Within DFT (PBEsol), LiCaCrF6 in P-31c (+2.25% [1-100]/[0001] shear strain) is found to have a magnetic moment of 0.33 μB/atom.
Within DFT (PBEsol), BaCo2Bi2O in P4/mmm is found to have a magnetic moment of 0.49 μB/atom.
Co2Zn2Nb2O9 in P-3c1 was studied in PBE+U, where its magnetic moment equals 0.40 μB/atom.
Co3Au3Sn2 in P-6m2 was studied in PW91, where its magnetic moment equals 0.42 μB/atom.
Within DFT (r2SCAN), LiSnVF6 in P312 is found to have a magnetic moment of 0.22 μB/atom.
Within DFT (r2SCAN), CaNiSi2O6 in C2/c (+1% uniaxial strain along [001]) is found to have a magnetic moment of 0.20 μB/atom.
Within DFT (PBE), Ru3Ni3P4 in Pmm2 (-1.6% [001] uniaxial strain) is found to have a magnetic moment of 0.05 μB/atom.
WTiV2O8 in C2/m (+4.5% [100] uniaxial strain) was studied in DFT (PBE), where its magnetic moment equals 0.31 μB/atom.
Li2CuO2 in Immm was studied in revPBE, where its magnetic moment equals 0.20 μB/atom. In the lab, it shows a saturation moment per atom of 0.198 μB (single crystal, in a saturating field, 1.45 K, pulsed-field magnetization to 60 T).
A 2D slab of Mn2AsPS6 (biaxially strained in plane by +3%) was studied in hybrid DFT (HSE06), where its magnetic moment equals 0.80 μB/atom.
stannite-type Cu2MnSnS4 (under biaxial strain of +3% in the (110) plane, other dimensions fixed) was studied in DFT (PBEsol), where its magnetic moment equals 0.61 μB/atom. When unstrained Cu2MnSnS4 (I-42m) is measured, the saturation moment per atom is 0.5875 μB (in a saturating field, 1.4 K, vibrating-sample magnetometry).
Within vdW-DF, Fe2OSe in R-3m (remark: not the ground state) is found to have a magnetic moment of 1.82 μB/atom.